First-principles data

compound, space group, system, measured, method, result
GeO2, P21/c, -, "GeO2 (amorphous): linear thermal expansion coefficient = 7.7 10⁻⁶/K, Grüneisen parameter = 0.2 (293 K)", "a learned potential, quasi-harmonic to first order, on a structure that the potential relaxed and DFT didn't", mean linear thermal expansion at 300 K by a learned potential 4.6 10⁻⁶/K; mean linear thermal expansion from 300 to 1000 K by a learned potential 6.2 10⁻⁶/K; mean Grüneisen parameter at 300 K by a learned potential 1.19; thermal pressure coefficient at 300 K by a learned potential 3.61 MPa/K
CoPd5Si2, P-4, -, -, r2SCAN, volume 14.0 Å³ per atom
sodalite-type LaB3C3, -, -, -, r2SCAN, net moment 0.00 μB per atom
TiOs3O8, "Immm, #71", -, -, r2SCAN, bulk modulus 275 GPa
Al2SiO5, "P4_2/mnm, #136", -, "Al2SiO5 (Pnma): band gap = 9.1 eV (single crystal, XPS valence edge plus core-level electron energy loss onset)", HSE06, calculated least direct gap 5.25 eV
Fe6CoRh2, I4/mmm, -, -, r2SCAN, shear modulus 94 GPa; Young's modulus 244 GPa
BiCu3O4, "I4/mmm, #139", -, -, r²SCAN+rVV10, density 7.43 g/cm³; energy above competing phases 141 meV/atom; cohesive energy 4.08 eV/atom; states at Fermi level 0.37 per eV per atom
Sr3C4Te, C2/m, (112) surface, -, r²SCAN+rVV10, surface energy 0.45 J/m²
W4MnB4, Immm, -, -, r2SCAN, energy of formation -0.36 eV per atom
Y2Co2Se5, "Cm, #8", -, -, r²SCAN+rVV10, density 5.09 g/cm³; energy above competing phases 44 meV/atom; cohesive energy 4.88 eV/atom
Sc5Sn3, P63/mcm, -, -, r2SCAN, shear modulus 56 GPa; Young's modulus 135 GPa
Fe2TiSi, "Fm-3m, #225", no spin, -, r2SCAN, density 6.93 g/cm³; cohesive energy 5.20 eV/atom